Computed values

Q: What does r2SCAN give for Ba₂Mn₂Ni₈Be₅SiAs₄ (space group I4/mmm)?
A: The E_f is -0.60 eV atom⁻¹.

Q: What does r2SCAN give for ZrTi₂C (space group Cm)?
A: The total magnetic moment per atom is 0.00 μ_B/atom.

Task: estimate the r2SCAN+rVV10 result for SnCF₈ (space group P-42m).
Answer: theoretical density 4.08 g/cm3, ΔE vs. competing phases 103 meV atom⁻¹ and energy of cohesion 4.08 eV atom⁻¹

Q: What does r2SCAN+rVV10 give for ordered HgSn₀.₅Ge₀.₅As₂ (space group I-4)?
A: The total magnetic moment per atom is 0.00 μ_B/atom.

Q: What does r2SCAN+rVV10 give for AlWO5 (space group P-1)?
A: The E_f is -2.46 eV atom⁻¹.

Q: What does r2SCAN give for ScRh3O6 (space group Pc)?
A: The theoretical density is 6.88 g/cm3, the ΔE vs. competing phases is 23 meV atom⁻¹ and the energy of cohesion is 5.35 eV atom⁻¹.

Task: estimate the r2SCAN result for Ga₂TaO₅ (space group P1).
Answer: theoretical density 7.17 g/cm3, ΔE vs. competing phases 24 meV atom⁻¹ and energy of cohesion 5.91 eV atom⁻¹

Task: estimate the r2SCAN+rVV10 result for AlZrMoS₅ (space group R3m).
Answer: volume per atom 19.7 Å^3/atom

Q: What does r2SCAN give for BiVO₄ (space group P2₁/c)?
A: The volume per atom is 15.4 Å^3/atom.
When BiVO4 (Pbcn) is measured, the volume is 13.46 Å³/atom (diffraction).

Q: What does r2SCAN+rVV10 give for the Cu₃AsTe₄ (213) surface (space group I-42m)?
A: The E_surf is 0.48 J m-2.

Q: What does r2SCAN give for TiGaSn (space group P1)?
A: The volume per atom is 21.8 Å^3/atom.

Q: What does r2SCAN give for the TiNbMn₄Sb₂ (112) surface (space group P4/mmm)?
A: The electron work function is 4.11 eV.

Q: What does r2SCAN+rVV10 give for InMo₂N₃ (space group P-6m2)?
A: The volume per atom is 11.7 Å^3/atom.

Task: estimate the r2SCAN result for V2ZnSn2 (space group Pbcm).
Answer: total magnetic moment per atom 0.00 μ_B/atom

Task: estimate the r2SCAN+rVV10 result for PtSi₂P₄ (space group P-3).
Answer: total magnetic moment per atom 0.00 μ_B/atom

Q: What does r2SCAN give for Mn₃Al (space group P6₃/mmc)?
A: The theoretical density is 5.49 g/cm3, the ΔE vs. competing phases is 18 meV atom⁻¹, the energy of cohesion is 3.49 eV atom⁻¹ and the density of states at the Fermi level is 0.51 per eV per atom.